formula; space group; functional; volume [Å³/atom]; expt.
As2Mo; C2/m; PET-OMat-S (machine-learned potential); 17.2; As2Mo (C2): volume 16.77 Å³/atom (diffraction)